Simulation summary

Al2SeS (space group P3m1) | PET-OMat-S+D3(BJ) (machine-learned potential) | E_f: -0.77 eV/atom
Mo₃Si (trimolybdenum silicide) (space group Fm3̄m, no. 225) | PET-OMat-S (machine-learned potential) (remark: without LO-TO splitting) | highest optical phonon frequency at Γ: 287 cm⁻¹
GeS (germanium monosulfide), ultrathin sheet | SevenNet-0 (machine-learned potential) (remark: doubtful: it relaxed to a cell whose proportions differ from the given one's by over 8%) | mean 2D Young's modulus: 17.33 N/m
L12 Au3Ni (space group Pm-3m), at 2 GPa | r²SCAN | average vF: 5.044 10⁵ m/s
Al4P3As (space group Amm2), -2.4% biaxial strain in the (001) plane | LDA | longest As–neighbour distance in the first coordination sphere: 2.401 Å | (001) out-of-plane strain: 2.417 %
Sc₂Se₂Te, ultrathin sheet, +2.4% equibiaxial in-plane strain | LDA | electron effective mass: 0.85 m0
CuCdZn2O4 (space group P3m1) | PBE | mass density: 5.786 g/cm3 | average nearest-neighbor distance ⟨dNN⟩: 2.023 Å | cell parameter a: 3.344 Å | c-axis length: 10.99 Å | average of the 4 shortest interatomic distances from the Cu site: 2.004 Å
LaYAl2O6 (space group Imm2) | LDA (remark: doubtful: it includes the strain energy of another functional's geometry) | E_f: -3.69 eV/atom
MgS (magnesium sulfide) (space group P6₃mc, no. 186) | r²SCAN | cell volume per atom: 22.7 Å³ per atom [observed: MgS (Fm-3m): volume 17.61 Å³/atom (diffraction)]
Ta₂O₅ (tantala) (space group Pmm2, no. 25), (001) plane strained biaxially by +2% | PET-MAD-S 1.6 (machine-learned potential) | elastic strain energy: 11.40 meV per atom | ⟨σ∥⟩ (tension positive): 7.679 GPa
CuCoO₄ (space group Amm2, no. 38) | LDA | mean density of states in a window of roughly ±0.2 eV centred on EF: 0.730 states/eV per atom
L12 Cu3Au (space group Pm-3m) | PBEsol | cell volume per atom: 12.8 Å³ per atom [observed: volume 13.08 Å³/atom (diffraction)]
Na₂Sb₂TeSe₃ (space group Pm, no. 6), (001) plane strained biaxially by -1% | PBEsol | lowest optical phonon frequency at Γ (imaginary shown as negative): 43.53 cm⁻¹
Ti₂SrGeO₆ (space group P4/mmm, no. 123), P = 2 GPa | PBEsol | cell parameter a: 3.854 Å | c-axis length: 7.697 Å | mass density: 5.113 g/cm3 | average nearest-neighbor distance ⟨dNN⟩: 2.079 Å | shortest Ti–neighbor distance in the first coordination shell: 1.898 Å | longest Ti–neighbour distance in the first coordination sphere: 1.950 Å
BaSrTi2O6 (space group Cm) | PBE (remark: doubtful) | harmonic average of the effective mass of holes over crystal directions: 1.504 m0
TlGaSSe, sheet | PBEsol (remark: doubtful) | ionization potential: 5.02 eV